La-Ir compound LaIr5 (space group P6/mmm), (10-10) surface
functional: r2SCAN+rVV10
surface energy σ: 2.08 J/m²

Sm4N2Se3 (space group C2/m)
functional: DFT (PBEsol)
ΔE(f → empty bands) in the Hubbard-I limit: 6.3 eV

CdZrMo2S6 (space group P63/mcm)
functional: DFT (r2SCAN)
ΔE_f: -1.10 eV per atom

CaSi2B2O8 (space group P21/c)
functional: DFT (r2SCAN)
V/N: 10.5 Å³/atom
measured: CaSi2B2O8 (Pnma): volume = 10.45 Å³/atom (298 K, diffraction)

scandium oxyiodide (ScOI) (space group C2/m), (100) surface
functional: r2SCAN+rVV10
semilocal IP: 5.94 eV
electron affinity E_ea calculated with a semilocal XC functional: 3.64 eV

La2Rh3Ga (space group R-3m), (10-11) surface
functional: r2SCAN+rVV10
surface energy σ: 1.51 J/m²

CdBeO2 (space group Pna21)
functional: hybrid DFT (HSE06)
computed direct gap E_g^dir: 3.13 eV

NaPdGe (sodium palladium germanide) (space group P4/nmm)
functional: r2SCAN+rVV10
computed E_g: 0.00 eV

SiC: 4H-SiC with 1 C and 1 N added, and 2 Si removed, structure bb7d85
functional: our DFT code (PBEsol)
energy relative to the initial configuration: -7.39 eV

Na3ErCl6 (sodium erbium chloride) (space group P-3c1), element: Na, temperature: 600, vacancies: 2
functional: PET-OMat corrected by r2SCAN, by classical dynamics
log₁₀ of the sodium self-diffusion coefficient (or its upper limit) from molecular dynamics with a DFT-corrected interatomic potential at 600 K with 2% of Na sites vacant: -5.44 cm²/s
log10 partial ionic conductivity of sodium at 600 K with 2% of Na sites unoccupied (DFT-corrected force-field MD, value or upper bound): -0.51 S/cm
Arrhenius activation energy of sodium diffusivity with 2% of sodium sites unoccupied from MD simulations using a DFT-corrected machine-learning potential: 0.49 eV

Tl2BaF4 (space group I4/mmm)
functional: DD-RSH-CAM with spin-orbit coupling
computed E_g: 4.83 eV

BaSrO2 (barium strontium oxide) (space group P4mm)
functional: DFT (r2SCAN)
V/N: 19.4 Å³/atom

K2YbI2Br2 (space group Pbam), spin-unpolarized
functional: r2SCAN+rVV10
ρ: 4.13 g/cm^3
cohesive energy: 3.29 eV per atom

InP with 1×10¹³ cm⁻³ Cd at +0.3% strain
functional: VASP (r2SCAN)
remark: the next with an even envelope
energy separation to the next level: 13.7 meV

CaHfPd2 (space group P4/mmm)
functional: DFT (r2SCAN)
magnetic moment per atom: 0.00 μ_B/atom

SrSnN2 (strontium tin nitride) (space group R-3m)
functional: DFT (r2SCAN)
ΔE_f: -0.41 eV per atom

TlCuBeSe2 (thallium copper beryllium selenide) (space group Cccm)
functional: hybrid DFT (HSE06)
computed E_g: 1.54 eV

Cs2LiYF6:Cr³⁺ under a pressure of 8 GPa
functional: VASP and PySCF (embedded CASSCF)
E(²E_g): 2.439 eV
Stokes shift of the ⁴T_2 band: 0.356 eV
hν_em: 1.477 eV

SiH3(NiPr2) at 100 °C
functional: our DFT code (PBE-D3)
ΔE_r on the oxide surface: -0.62 eV
log₁₀ of the coated fraction of the slower-reacting surface: -7.53

Cu7Hg2Ga7Cl32 (space group P1)
functional: DFT (r2SCAN)
ΔE_f: -1.03 eV per atom

beryllium-doped GaAs with a dopant concentration of 10^16.2 cm⁻³, grown at 900 °C and anion share 0
functional: our DFT code (r2SCAN)
acceptor level measured from the valence-band edge: 0.0202 eV
decimal logarithm of the solubility in atoms per cubic centimetre: 19.88

W5Ga2C4 (tungsten gallium carbide) (space group P-6m2)
functional: DFT (r2SCAN)
ΔE_f: -0.09 eV per atom

Ru: the Ru(0001) surface with 3 N and 3 H added, and 1 Ru removed, structure bd7e02
functional: DFT (r2SCAN)
energy relative to the initial configuration: -0.23 eV

PdPtF6 (palladium platinum fluoride) (space group R-3)
functional: DFT (r2SCAN)
magnetic moment per atom: 0.25 μ_B/atom
measured: saturation moment per atom = 0.212 μB (LiSbF6 type, 4.2 K, magnetization vs 1/H)